Simulation summary

With vdW-DF2, we obtain for rock-salt AgF (Fm-3m) a V/N of 16.8 Å³ per atom. Experiment gives it a volume of 14.89 Å³/atom (diffraction).
With r2SCAN+U, Reuss's bound at 300 K, we obtain for CuCrO2 (R-3m) a bulk modulus K of 156 GPa. Experiment gives it a bulk modulus of 156.7 GPa (powder, high-pressure X-ray diffraction).
Calculations on NaVSi2O6 (C2/c) with PBE+U yield a bulk modulus K of 113 GPa. Experiment gives it a bulk modulus of 114.7 GPa (single crystal, single-crystal XRD in diamond-anvil cell to 11 GPa).
With vdW-DF2, we obtain for chalcopyrite CdSiAs$_2$ a V/N of 26.9 Å³ per atom.
Calculations on chromium nitride (Cr$_2$N) (P$\bar{3}$1m, no. 162) with r²SCAN (remark: in its own antiferromagnetic order) yield a magnetization M of 0.00 μB/atom.
With B3LYP, we obtain for K$_2$SO$_4$ (Pnma, no. 62) (remark: the highest of several in any direction) a LO phonon frequency at Γ of 1185 cm-1.
With revTPSS, we obtain for C15 CePt$_2$ an E$_{form}$ of -0.95 eV atom⁻¹.
Calculations on ReB4 (P63/mmc) with r2SCAN+rVV10 yield a V/N of 8.0 Å³ per atom.
With HSE06, corrected for spin-orbit coupling, we obtain for cooperite (PtS) a computed E$_g$^dir of 1.71 eV. When it is measured, the optical gap is 0.8 eV (tetragonal, B17, polycrystal).
Calculations on L12 HfRh$_3$ with OFR2 yield a magnetization M of 0.00 μB/atom.
With LDA, we obtain for δ-TiH$_2$ (Fm$\bar{3}$m, no. 225) an a-axis length of 4.341 Å. Experimentally, TiH2 (Fm-3m) has a = 4.453 Å (powder, 295 K, X-ray diffraction).
Calculations on monoclinic TaNi$_3$ with AM05 yield an a-axis length of 4.480 Å, a lattice parameter b of 5.053 Å, a unit cell dimension c of 8.523 Å and a β of 100.83 degrees. When TaNi3 (P21/m) is measured, a = 4.532, b = 5.125, c = 8.632 Å (quoted cell, on the paper's own axes).
With revPBE+D3, we obtain for CaGeO$_3$ perovskite (Pnma, no. 62) a V/N of 10.6 Å³ per atom. In the lab, it shows a volume of 10.32 Å³/atom (diffraction).
Calculations on Th7Rh3 (P63mc) with PBEsol yield a V/N of 26.1 Å³ per atom. Experiment gives Th7Rh3 (P63mc) a volume of 27.40 Å³/atom (diffraction).
With r2SCAN0, we obtain for lutetium nickel carbide (LuNiC$_2$) (Amm2, no. 38) an E$_{form}$ of -0.39 eV atom⁻¹.
With PBEsol, we obtain for alpha-Li$_2$O a V/N of 8.0 Å³ per atom. In the lab, Li2O (Fm-3m) shows a volume of 8.19 Å³/atom (diffraction).